Computed values

(0001) surface of fluorinated α-Al2O3, 15.3 F atoms/nm², ligand transfer F* + Si(CH3)4 → CH3* + SiF(CH3)3, which hands CH3 to a top Al atom (originally bonded to 3 O and 3 F), surface area of 1.37 nm² per cell by ωB97M-V//r2SCAN+rVV10 (remark: not checked against measurements; a surface atom is also pulled from its site; the product has a lower form) → reaction energy from the separated reactants to the separated products 2.52 eV, E_des of the gaseous product 0.84 eV
cyclo[C(CHCH)CHCHCHCHCH] adsorbed on Mo(111) by optB88-vdW//rev-vdW-DF2 (remark: the same calculation in rev-vdW-DF2 missed its lab check) → formation energy with CH4(g) and H2(g) as reference states 6.43 eV
the reaction SiBrCl* → SiCl* + Br* on Si-terminated hexagonal MoSi2(10-11) by harmonic transition-state theory on RPBE//rev-vdW-DF2 (remark: the surface itself rearranges) → decadic logarithm of the forward rate coefficient in s⁻¹ at 200 °C 8.7, decadic logarithm of the forward rate coefficient in s⁻¹ at 300 °C 9.4, decadic logarithm of the forward rate coefficient in s⁻¹ at 400 °C 9.9, 300 °C reverse rate constant per site at unit coverages, log10(k/s⁻¹) 5.5
Sb diffusion within the Σ5 symmetric tilt grain boundary with (310) boundary plane and [001] tilt axis in fcc Cu by DFT-r2SCAN (remark: this method missed its lab check) → segregation energy from the energetically most favorable site in bulk copper (negative if exothermic) -1.00 eV
low-density a-InGaZnO4 (ρ = 4.75 g/cm³), O atom (bonded to 2 In and 1 Ga; 3.55 Å from the defect) at interstitial H (charge -1; as a hydroxyl; nearest metals Ga at 2.3 Å, Zn at 2.5 Å, Ga at 2.7 Å, Ga at 2.8 Å and Zn at 3.0 Å) by DFT-r2SCAN (remark: such values missed their lab check; a learned potential made the glass; it may ionize in a larger cell; metals trap two of the electrons, and in HSE06 such forms are almost never as stable as charge +1; includes a lasting rearrangement of the glass) → ¹⁷O quadrupole coupling constant (C_Q) 5.27 MHz, electric field gradient asymmetry parameter 0.60
bixbyite In2O3 (Ia-3), C on O's site, charge +4, atom: O with 1 C at 1.29 Å and 2 In at 2.23 to 2.34 Å, 1.3 Å from the defect by PBEsol ΔSCF on r2SCAN geometries (remark: such values missed their lab check; metastable, as the same atoms form a lower defect) → ΔBE(O 1s) vs. defect-free bulk 4.14 eV
HfZrO4 (Pc), F on O's site next to Ga on Hf's site, polar orthorhombic phase, Hf and Zr in alternate (001) planes, charge 0, on the O site with 2 Hf at 2.04 to 2.13 Å and 1 Zr at 2.17 Å, atom: Hf with 1 F at 2.07 Å and 6 O at 2.09 to 2.23 Å, 2.1 Å from the defect by HSE06 ΔSCF on r2SCAN geometries (remark: such values missed their lab check, which had only other elements; the frozen core may make Hf's shifts 10 to 20% too large) → ΔBE(Hf 4f) vs. defect-free bulk 0.28 eV
gaseous Ir(iPr-amd)⁺, doublet, cation of: (N,N'-diisopropylacetamidinato)iridium by ωB97X-D3(BJ) → zero point energy (ZPE) 6.686 eV
B1-phase AlN with Zn occupying 12.5% and Si occupying 12.5% of cation sites, no applied stress, one SQS realization with cell contents Al36Zn6Si6N48 by r2SCAN+rVV10 → cell volume divided by the number of cation sites 16.62 Å^3
Ru(0001) with one hcp-bound O atom per four top-layer Ru atoms (2×2 periodicity), surface Ru atom (bonded to H, O and 9 Ru; 1.2 Å below the adsorbate-free surface's top heavy atom; one of 2 alike) beside reacted SiH2I2 (split into HISi (on O and Ru), H (on Ru) and I (on Ru)), adsorbate coverage of 0.99 per nm² by PBEsol ΔSCF on r2SCAN+rVV10 geometries (remark: its lab check passed, but had no case like this; other products may be lower) → ruthenium 3d5/2 electron binding energy below the Fermi level after calibration against a single experimental peak 280.01 eV, Ru 3d5/2 chemical shift referenced to the substrate's own Ru 3d5/2 line 0.02 eV
α-quartz SiO2, Os(Si) center, total magnetization (μB): 2 for q = -2, 3 for q = -3 by HISS + one-dimensional multiphonon theory with HSE06 coupling (remark: a lower electronic state was found; an unsure charge correction; the repulsion is overstated; such values missed their lab check badly, and real capture can be far faster) → σn(T = 300 K) for direct multiphonon capture of an electron at a defect of charge -2 2.1e-23 cm²
rutile GeO2, As(i) center by DD-RSH-CAM (remark: a lower state may be missing; the guest may have taken a host atom's site; this method missed its lab check) → maximum stable charge state, q_max 5 e
La1 Pt1 (Cmcm) by DFT-PBEsol → cell parameter a 3.9418 angstrom, unit cell dimension b 10.9898 angstrom, c-axis length 4.4966 angstrom; vs experiment: a = 3.974, b = 11.037, c = 4.558 Å (on the paper's own axes)
pristine TiN(100), ordered monolayer of the thiol C6H6S (R-SH → RS* + ½ H2, R = phenyl), packing density 4.48 molecules/nm², 2 per supercell by optB88-vdW on rev-vdW-DF2 geometries (remark: not checked against measurements) → energy change per molecule on reaction of the gas with the uncoated surface (negative if energy is released) -1.59 eV
adsorbed NH2 on a hydroxylated monoclinic HfO2(-111) slab with 2.3 terminal OH, 2.3 bridging OH and 2.3 H2O per square nanometre, molecular adsorption, coverage 0.76 nm⁻² by r2SCAN+rVV10 → shortest bond length between an N atom of the adsorbate and an Hf atom of the surface 2.28 angstrom, largest adsorption-induced change in N-H bond length -0.008 angstrom
amorphous In-Ga-Zn oxide (In:Ga:Zn = 4:2:3), O atom (neighbours Ga at 1.85 Å (which has 4 O), Ga at 1.85 Å (4 O), In at 2.21 Å (6 O)), defect-free, quenched sample 2, 1 eV broadening, energy scale calibrated to ZnO's measured peak by LAK with a full core hole on r2SCAN geometries (remark: such values missed their lab check; a learned potential made the glass) → rising-edge energy at 0.25 Mb in the O K-edge absorption spectrum 532.60 eV, spectral centroid Ec of the oxygen K-edge absorption in the range 528 to 548 eV 538.69 eV, location of the 1st of 3 maxima in the O K-edge absorption cross-section 535.4 eV, O K-edge NEXAFS peak energy (2nd peak out of 3) 537.6 eV, O K-edge XAS peak energy E_peak (3rd of 3) 546.5 eV